| Compound | Symmetry | System | Theory | Result | expt. |
|---|---|---|---|---|---|
| LaO₉V₃ | C222₁ | - | HSEsol | magnetic moment 0.00 μB per atom | - |
| LaMnO₆Sb | P312 | - | r2SCAN meta-GGA | shear modulus 61 GPa; Young's modulus 161 GPa | - |
| Th2Zn17-type Al₂Fe₁₅Sm₂ | - | - | r2SCAN, Reuss's bound at 300 K | Reuss bulk modulus at 300 K by r2SCAN 115.3 GPa | - |
| GaIn₃O₆ | Ia3̄ | - | G0W0@HSE06 | least direct gap by G0W0 from HSE06 3.64 eV; excess of the least direct gap over the band gap by G0W0 from HSE06 0.09 eV | - |
| Al₂S₈Zn₅ | I4̄m2 | - | r2SCAN meta-GGA | bulk modulus 66 GPa | - |
| BeAl2S4 | I-42m | - | HSE06 hybrid DFT | calculated band gap 4.00 eV | - |
| CdCuF₄ | P2₁/c | - | r2SCAN+U | bulk modulus 63 GPa | - |
| Ba₂O₅Sc₂ | Pbam | - | r2SCAN meta-GGA | shear modulus 54 GPa; Young's modulus 138 GPa | - |
| GaGeHf | Cmcm | - | r2SCAN meta-GGA | volume 17.6 Å³ per atom | - |
| Nb₃Ni₂Ta(100) | Fmm2 | non-spin-polarized | r2SCAN meta-GGA | surface energy 2.72 J/m² | - |
| HLiO | P4/nmm | - | HSE06 hybrid DFT | calculated least direct gap 6.15 eV | - |
| spinel Ga₂O₄Zn | - | - | r2SCAN meta-GGA | shear modulus 87 GPa; Young's modulus 228 GPa | Young's modulus = 227 GPa (polycrystal) |